When unstrained TiO2 (rutile, P42/mnm) is measured, the highest zone-centre phonon is 826 cm⁻¹ (single crystal, B2g mode). rutile (TiO<sub>2</sub>) (biaxially strained by +1.5% in the (001) plane) was studied in GGA-PBE (remark: without LO-TO splitting), where its top zone-centre optical mode equals 745 1/cm.

Within MACE-MPA-0 (machine-learned potential), SnPbAu<sub>2</sub>Li<sub>4</sub> (R3m, rhombohedral) is found to have a wavenumber of the lowest-lying optical phonon at the Brillouin zone centre (negative if imaginary) of 33.37 1/cm.

Within GGA-PBEsol, In<sub>2</sub>AsSb (P3m1, trigonal) (remark: without LO-TO splitting) is found to have a top zone-centre optical mode of 205 1/cm.

Al<sub>2</sub>GaP<sub>2</sub>N (Imm2, orthorhombic) was studied in WC, where its harmonic average of the effective mass of holes over crystal directions equals 0.314 m_0.

Within SevenNet-0 (machine-learned potential), antiperovskite AuRb<sub>3</sub>O is found to have an aggregate compressional wave velocity V<sub>P</sub> of 2.745 km/s, a S-wave velocity of the polycrystalline material of 1.520 km/s and a θ<sub>D</sub> from elastic constants of 153.8 K.

Experiment gives CrKF3 (I4/mcm) at ambient pressure a volume of 14.69 Å³/atom (diffraction). cubic CrKF<sub>3</sub> (pressure: 8 GPa) was studied in SevenNet-0 (machine-learned potential), where its atomic volume equals 13 Å³ per atom.

Within GGA-PBEsol, Fe<sub>3</sub>Mn (Pmm2, orthorhombic) (biaxially strained by +0.8% in the (010) plane) is found to have a DOS near E<sub>F</sub> (about ±0.2 eV) of 1.109 states/eV per atom, an average Fermi velocity of 3.040 10⁵ m/s, an E<sub>strain</sub> of 2.867 meV atom⁻¹ and a mean in-plane stress σ<sub>∥</sub> (positive = tensile) of 5.446 GPa.

Experimentally, TiSrO3 (Pm-3m) has a band gap of 3.1 eV (powder, diffuse reflectance). TiSrO<sub>3</sub> (P3m1, trigonal) was studied in GGA-PBEsol, where its calculated electronic band gap equals 2.1 eV.

Within GGA-PBEsol, Ga<sub>3</sub>RbC<sub>5</sub> (Amm2, orthorhombic) is found to have a DOS near E<sub>F</sub> (about ±0.2 eV) of 0.329 states/eV per atom.

As measured, Sn3La (Pm-3m) has a volume of 27.17 Å³/atom (diffraction). Within GGA-PBE, L12 Sn<sub>3</sub>La is found to have an atomic volume of 28 Å³ per atom.

Within GFN1-xTB (tight binding), SiGe (Ama2, orthorhombic) (-1% uniaxial deformation along [010]) is found to have an atomic volume of 23 Å³ per atom.

hcp Cu (P63/mmc) was studied in EAM (force field), where its structural energy difference relative to the I4/mmm form equals -25.28 meV atom⁻¹.

Within PET-OMAD-S (machine-learned potential), TiZrSi<sub>2</sub> (Pmc2<sub>1</sub>, orthorhombic) (-0.5% uniaxial deformation along [001]) is found to have an atomic volume of 16 Å³ per atom.

Within r²SCAN, ScGaN2 (R-3m) (remark: doubtful: it includes the strain energy of another functional's geometry) is found to have a ΔH<sub>f</sub> of -1.2 eV atom⁻¹.

Within Tersoff (force field), α-cristobalite SiO2 (P41212) (+3% biaxial strain in the (110) plane, other dimensions held) is found to have an E<sub>strain</sub> of 8.872 meV atom⁻¹ and a mean in-plane stress σ<sub>∥</sub> (positive = tensile) of 3.105 GPa.

Within SCAN, SnSi3 (P-4m2) (+3.6% shear strain between [001] and [100]) is found to have a calculated electronic band gap of 0.3 eV.

Measurements on InSe (hexagonal) find a Debye temperature of 190 K. Within r²SCAN+D3(BJ)-ATM, rock salt InSe (Fm-3m, cubic) is found to have an aggregate compressional wave velocity V<sub>P</sub> of 3.536 km/s, a S-wave velocity of the polycrystalline material of 1.545 km/s and a θ<sub>D</sub> from elastic constants of 178.1 K.

Within PET-MAD-S 1.6 (machine-learned potential), HgCdSe<sub>2</sub> (P3m1, trigonal) (biaxially strained by -0.5% in the (0001) plane) is found to have an atomic volume of 29 Å³ per atom.

Fe2In (Cmmm) was studied in GGA-PBEsol (remark: not the ground state), where its DOS near E<sub>F</sub> (about ±0.4 eV) equals 0.881 states/eV per atom and its maximum local spin moment equals 2.234 μB.

Zn<sub>6</sub>SSe<sub>5</sub> (Cm, monoclinic) was studied in HSE06@PBE, where its calculated E<sub>g</sub>^dir equals 2.387 eV.

Within r²SCAN, Pd<sub>3</sub>Cu<sub>2</sub>Au<sub>4</sub>Sb<sub>3</sub> (P3m1, trigonal) is found to have a ΔH<sub>f</sub> of 0.1 eV atom⁻¹.

Within DFT-LDA, Lu<sub>2</sub>MgO<sub>4</sub> (I4/mmm, tetragonal) (pressure: 3 GPa) is found to have a ΔV/V<sub>0</sub> of -1.556 %.

Within DFT-LDA, SnSi<sub>2</sub>CGe<sub>2</sub> (Cm, monoclinic) (shear strain of +3.38% between the [001] and [010] directions) is found to have a DOS near E<sub>F</sub> (about ±0.2 eV) of 0.162 states/eV per atom, an E<sub>strain</sub> of 4.930 meV atom⁻¹ and a shear stress component of 2.548 GPa.

Al<sub>3</sub>CuNiIr (Cmcm, orthorhombic) was studied in r²SCAN, where its atomic volume equals 13 Å³ per atom.

Within r²SCAN, InCuPdCo (F-43m, cubic) (at the lattice parameters of CoNiCuIn) is found to have a total magnetic moment per atom of 0.4 Bohr magnetons per atom.

Within r²SCAN, In<sub>3</sub>ScY<sub>2</sub>N<sub>6</sub> (C2, monoclinic) (+2.4% uniaxial deformation along [001]) is found to have a lattice constant a of 5.834 Å, a lattice parameter b of 9.863 Å, a lattice parameter c of 5.961 Å, a ρ of 6.755 g/cm3, a mean NN distance of 2.311 Å and a distance from nitrogen to the closest atom in its first coordination shell of 2.279 Å.

Nb3Si (Pm-3m) was studied in DFT-LDA (remark: doubtful: the k-mesh, or the interpolation on it, may be too coarse), where its DOS near E<sub>F</sub> (about ±0.2 eV) equals 0.930 states/eV per atom and its average Fermi velocity equals 3.091 10⁵ m/s.

Sr2GaAsN4 (P4mm) was studied in GGA-PBE, where its DOS near E<sub>F</sub> (about ±0.2 eV) equals 0.280 states/eV per atom.

Within r²SCAN, Al<sub>3</sub>NiPtMo (Amm2, orthorhombic) (-2.4% uniaxial deformation along [100]) is found to have a distance from Mo to its farthest first-shell neighbor of 2.972 Å and an average Poisson strain of 1.000 %.

Within GGA-PBEsol, VNb (Cmmm, orthorhombic) is found to have an atomic volume of 15 Å³ per atom.

Experimentally, ZrC (Fm-3m) has a volume of 12.98 Å³/atom (298 K, diffraction). rock salt ZrC was studied in r²SCAN, where its atomic volume equals 13 Å³ per atom.

Zn<sub>2</sub>Cs<sub>2</sub>Cl<sub>3</sub>Br<sub>3</sub> (P-6m2, hexagonal) (biaxially strained by +2.4% in the (10-10) plane) was studied in PBE0@PBE, where its calculated electronic band gap equals 5.4 eV.